Calculated properties

* HfW3O8 (P3m1): HSE06 theoretical lowest direct bandgap 2.15 eV, D$_{calc}$ 10.31 g/cm³, energy relative to competing phases 19 meV/atom
* reedmergnerite (NaSi$_{3}$BO$_{8}$): r2SCAN average volume per atom 11.3 A^3/atom; vs observed: volume 11.33 Å³/atom (diffraction)
* LuPdSn (P-62m): r2SCAN D$_{calc}$ 10.65 g/cm³, energy relative to competing phases -99 meV/atom, cohesive energy 4.82 eV per atom, DOS(E$_{F}$) 0.36 per eV per atom
* Rb$_{2}$TiAs$_{2}$ (Ibam, orthorhombic): r²SCAN+rVV10 lowest optical phonon frequency ω$_{opt}$(Γ) 57 cm⁻¹, highest phonon frequency at Γ with the non-analytical term correction 374 cm⁻¹
* Li$_{2}$Cr$_{2}$O$_{7}$ (C2/m, monoclinic): HSE06 theoretical lowest direct bandgap 3.87 eV
* Lu$_{2}$MgOs (P4/mmm, tetragonal): PBEsol average volume per atom 22.0 A^3/atom
* Pd$_{5}$Cd$_{4}$Si (P4/mmm, tetragonal), wavelength: 633, thickness: 10: PBEsol CIELAB chroma C*$_{ab}$ 11, flat-surface solar absorptance 33 %, daylight transmittance at a film thickness of 10 nm 40 %, energy width of the hyperbolic regime 0.00 eV, ΔR between polarizations at 633 nm 15 points, mean absorption cross section per unit volume of a small sphere in water at wavelengths from 400 to 700 nm 27.1 μm² per μm³
* NaAgO (I4/mmm, tetragonal): r²SCAN, averaged at 300 K average hole effective mass 4.63 m_e
* ZnGa (R$\bar{3}$m, rhombohedral): r²SCAN+rVV10 formation energy 0.07 eV per atom
* B2SO6 (I-42d): r2SCAN total magnetic moment per atom 0.00 μB/atom
* CaAg2S2 (P-3m1): r2SCAN optical dielectric constant 6.45, lowest optical phonon frequency ω$_{opt}$(Γ) 79 cm⁻¹, highest phonon frequency at Γ with the non-analytical term correction 293 cm⁻¹, average frequency of the IR-active modes 150 cm⁻¹
* Bi2HgSe2Cl4 (C2/m): r2SCAN average volume per atom 27.4 A^3/atom